## CaY2ZrO6 (#146), Y-site Cd (Cd_Y) (site 2 of 2), on 1 of 8 sublattice sites
HSE06 hybrid DFT results
computed widest gap near the Fermi level: 5.258 eV
computed gap between filled and empty levels: 0.000 eV
net spin moment of the cell: 1 μB
largest spin moment on one atom: 0.243 μB

## cadmium oxide, (110) thin film, about 11 Å thick, with zinc in place of the outermost cadmium
DFT (PBEsol) results
mean distance to the nearest neighbour: 2.095 Å
height between the outermost atoms: 8.492 Å
distance from a replaced site to the nearest atom of the rest of the film: 1.965 Å

## HfAg4Zn5 (#123), (110) surface, 8.7 Å slab
HSE06 hybrid DFT results
work function: 4.3 eV

## strontium mononitride (#12), (001) surface, 6.6 Å slab
DFT (PBEsol) results
work function: 1.9 eV

## Ba2Sr4TiO8 (#139)
rigid-ion Morse (force field) results
remark: doubtful: the cell and its end members may not have kept one structure
energy of mixing from Sr6TiO8 and Ba6TiO8 in the Fm-3m structure: 27.40 meV/atom

## BaTiO3 (Pm), Ge substituting for O (next to 1 Ti), 1 in 18
SevenNet-l3i5 (machine-learned potential) results
substitution energy: 8.1 eV

## Ru2AuAl3, (110) thin film, ~11 Å thick, indexed on the ordered crystal's axes
DFT (PBEsol) results
density of states within about 0.2 eV of the Fermi level: 0.358 states/eV per atom

## CoPt3 (P4/mmm)
WC results
magnetic moment: 0.7 μB per atom
lab value: Co0.25Pt0.75 (Pm-3m): saturation moment per atom = 0.7 μB

## GaSeS (P1)
DFT (PBEsol) results
formation energy: -0.5 eV per atom

## TaMnPt2 (#123), neutral Ta vacancy (V_Ta), 32-atom supercell, referenced to the pure elements
PET-OMat-S (machine-learned potential) results
formation energy: 1.7 eV

## Pb4CdSTe4 (R-3m), (11-20) surface, 8.8 Å film
DFT (PBEsol) results
computed smallest direct gap: 1.090 eV

## Al2BP2As (#156), (11-20) surface, 5.5 Å slab
HSE06 hybrid DFT results
remark: doubtful: it includes the strain energy of another functional's geometry
surface energy: 1.0 J/m²

## UPt (#63), (001) surface, 7.9 Å slab
DFT-LDA results
magnetic moment: 0.7 μB per atom

## ordered Mg0.5Zn1.5Rh (#11)
SevenNet-0 (machine-learned potential) results
lowest optical phonon at the zone centre (negative if imaginary): 47.47 cm⁻¹

## Ti2NiPd3Si2Ge2 (C2)
r2SCAN meta-GGA results
volume: 15 Å³ per atom

## Be2Hf (#191), (11-20) surface, 3.8 Å slab
SCAN+rVV10 results
surface energy: 2.7 J/m²